GaTe, two-dimensional crystal
functional: DFT (LDA)
ionization energy: 5.5 eV

monoclinic Ge₃O₈Zr in C2/m, #12
functional: mBJ
hole mass (harmonic mean over directions): 1.843 m_e

tetragonal BaO₆SrZr₂ in P4/mmm, #123, sheared by +4.5% between the [001] and [100] axes
functional: DFT-PBEsol
mean distance to the nearest neighbour: 2.235 Å
shortest distance from Sr to its first shell of neighbours: 2.803 Å
longest distance from Sr to its first shell of neighbours: 3.003 Å

monoclinic SSeSn₄Te₂ in Pm, #6
functional: rev-vdW-DF2
hole mass (harmonic mean over directions): 0.182 m_e

tetragonal HfSe₈Zr₃ in P-4m2, #115
functional: DFT-PBEsol
density: 6.470 g/cm³
mean distance to the nearest neighbour: 2.668 Å
lattice constant a: 4.583 Å
lattice constant c: 13.24 Å
mean distance from the Se site to its 2 nearest neighbours: 2.668 Å

Na2SnO2 in P212121
functional: DFT-PBEsol
bulk modulus: 33 GPa

cubic BaO₃Ti
functional: PBEsol+U
electron effective mass: 0.61 electron masses
observed: BaO3Ti (P4mm): electron mass = 6.5 m_e (n-type)

In2PAs in R-3m
functional: GFN1-xTB (tight binding)
shear modulus (Hill average): 40.66 GPa
Young's modulus (Hill average): 106.9 GPa
elastic constant C11: 155.3 GPa
elastic constant C12: 47.98 GPa
elastic constant C13: 85.80 GPa
elastic constant C33: 113.0 GPa

orthorhombic GeO₆Si₂ in C222, #21
functional: HSE06@PBE
theoretical band gap: 6.4 eV

trigonal MgPbSe₂ in P3m1, #156, lattice parameters set to PbCdSe₂ values
functional: TASK
electron effective mass: 0.56 electron masses

trigonal Hf₂MoN₄Zr in P3m1, #156, biaxial ε∥ = +1%, (0001) plane
functional: r2SCAN+rVV10
density of states within about 0.2 eV of the Fermi level: 0.348 states/eV per atom

rhombohedral MgPbSeTe in R3m, #160
functional: vdW-DF
formation energy: -0.8 eV per atom

trigonal Cu₂GaO₄Sc in P-3m1, #164
functional: MACE-MPA-0 (machine-learned potential)
elastic constant C44: 25.56 GPa
Poisson's ratio (Hill average): 0.344
longitudinal speed of sound in a polycrystal: 6.119 km/s
transverse speed of sound in a polycrystal: 2.984 km/s
elastic Debye temperature: 431.0 K

cubic Se₂Zr in Fm-3m, #225
functional: DFT-PBEsol
remark: without LO-TO splitting
highest zone-center phonon: 155 cm⁻¹

orthorhombic Fe₂MnNi₉ in Cmmm, #65, pressure: 3 GPa
functional: DFT-PBEsol
theoretical band gap: 0.0 eV

monoclinic AlGa₅N₆ in Cm, #8, under uniaxial strain of -3.6% in the [010] direction
functional: LAK
electron effective mass: 0.22 electron masses

face-centered cubic Ta
functional: DFT-PBEsol
density: 16.50 g/cm³
mean distance to the nearest neighbour: 2.953 Å
lattice constant a: 4.177 Å
mean distance from the Ta site to its 12 nearest neighbours: 2.953 Å
observed: Ta (Im-3m): density = 16.6 g/cm³ (bulk)

rhombohedral CNNbTa in R3m, #160
functional: DFT-PBE
volume: 11 Å³ per atom

rhombohedral CrGaO₆Sr₃ in R-3c, #167
functional: DFT (r2SCAN)
largest spin moment on one atom: 2.830 μB

wurtzite ZnO in P63mc, +2.4% uniaxial strain along [0001]
functional: CHGNet 0.3.0 (machine-learned potential)
remark: without LO-TO splitting
highest zone-center phonon: 482 cm⁻¹
observed: ZnO (P63mc): highest zone-centre phonon = 552 cm⁻¹ (the silent B1 mode, at 10 K, by inelastic neutron scattering, on a single crystal)

orthorhombic AgAu₇Ni₅Sn₃ in Amm2, #38
functional: DFT-PBEsol
density of states within about 0.4 eV of the Fermi level: 0.640 states/eV per atom

rhombohedral C₃Ga₂Zn₂ in R3m, #160
functional: PET-OMat-S (machine-learned potential)
bulk modulus: 123 GPa

MnZnTe2 in Cm, +1.5% biaxial strain in the (010) plane, other dimensions held
functional: rev-vdW-DF2+U
magnetic moment: 0.0 μB per atom

trigonal Ge₇Si₅ in P3, #143
functional: DFT (LDA)
volume: 21 Å³ per atom